MgTe₂Zr (space group P6₃/mmc) (at a pressure of 0.5 GPa) was studied in TM, where its volume equals 24 Å³/atom.
Within MACE-MPA-0 (machine-learned potential), Ga₂NiPdZr₈ (space group P422) is found to have an energy of formation of -0.4 eV/atom.
Within optB88-vdW, Br₂LiO₄Sb₃ (space group Amm2) (-2% (100) biaxial strain) is found to have a calculated band gap of 1.6 eV.
Within HSE06, ordered GaSc₀.₅Al₁.₅N₂P (space group Cm) (+1% (001) biaxial strain) is found to have a calculated band gap of 0.8 eV.
Within PBEsol, CuPdV₂ (space group P4/mmm) is found to have a density of states within about 0.2 eV of the Fermi level of 0.979 states/eV per atom, a mean Fermi velocity of 3.125 10⁵ m/s, a shear modulus (Hill average) of 77.97 GPa, a Young's modulus (Hill average) of 207.7 GPa, an elastic constant C11 of 247.9 GPa and an elastic constant C12 of 208.3 GPa.
Within MS-B86bl, Al₅As₂NSb₂ (space group Cm) is found to have a density of states within about 0.2 eV of the Fermi level of 0.069 states/eV per atom.
Within r²SCAN, HfGe₂ (hafnium digermanide) (space group Cmcm) (+2% [001] uniaxial strain) is found to have a lattice constant a of 3.760 Å, a lattice constant b of 14.92 Å, a lattice constant c of 3.818 Å, a density of 10.04 g/cm³, a mean distance to the nearest neighbour of 2.684 Å and a shortest distance from Hf to its first shell of neighbours of 2.768 Å. Measurements on HfGe2 (Cmcm) find a = 3.815, b = 15.004, c = 3.78 Å (diffraction, on the paper's own axes).
FeHf₂Si₂ (space group P4/mbm) was studied in PET-OMat-S (machine-learned potential), where its volume equals 16 Å³/atom.
Within PET-OMat-S (machine-learned potential), SiTiZr (space group I4/mmm) is found to have a lowest optical phonon at the zone centre (negative if imaginary) of 135.4 cm⁻¹.
rock-salt LaS (space group Fm-3m) was studied in HSE06, where its density of states within about 0.2 eV of the Fermi level equals 0.465 states/eV per atom, its mean Fermi velocity equals 8.688 10⁵ m/s, its shear modulus (Hill average) equals 42.57 GPa, its Young's modulus (Hill average) equals 109.9 GPa, its elastic constant C11 equals 211.7 GPa and its elastic constant C12 equals 25.54 GPa.
Within r²SCAN, MnNiZr₈ (space group C2/m) (-1.5% [010] uniaxial strain) is found to have a lattice constant a of 11.40 Å, a lattice constant b of 3.218 Å, a lattice constant c of 11.07 Å, a density of 6.898 g/cm³, a mean distance to the nearest neighbour of 2.750 Å and a shortest distance from Mn to its first shell of neighbours of 2.672 Å.
Within MACE-MPA-0 (machine-learned potential), Ti4AuAsN2 (space group P-6m2) is found to have a lowest optical phonon at the zone centre (negative if imaginary) of 63.91 cm⁻¹.